* orthorhombic Cs<sub>2</sub>Sn<sub>2</sub>Br<sub>5</sub>I (Amm2): SevenNet-l3i5 (machine-learned potential) max. Γ phonon freq. (computed cell) 155.0 cm⁻¹
* Nb5Ge (Cmmm): DFT-LDA V/N 16.7 A^3/atom
* wurtzite CdSe (P63mc), -1% biaxial strain in the (10-10) plane: r2SCAN meta-GGA V/N 28.6 A^3/atom; vs experimental value: unstrained CdSe (P63mc): volume 28.05 Å³/atom (diffraction)
* SiC3 (P31m): HSEsol calculated E<sub>gap</sub> 2.63 eV
* monoclinic Ge<sub>4</sub>Sn<sub>2</sub>SiC (Pm): DFT (PBEsol) heat of formation 0.39 eV/atom
* rhombohedral CdZn<sub>3</sub>SeTe<sub>3</sub> (R3m): N12 Debye temperature derived from elastic moduli 214.7 K
* monoclinic BaTaNbO<sub>6</sub> (Cm): MACE-MPA-0 (machine-learned potential) bulk modulus B<sub>0</sub> 81 GPa
* BaCuGe3 (I4mm): DFT (PBEsol) ρ × λ parallel to the c axis 84.52 10⁻¹⁶ Ω m²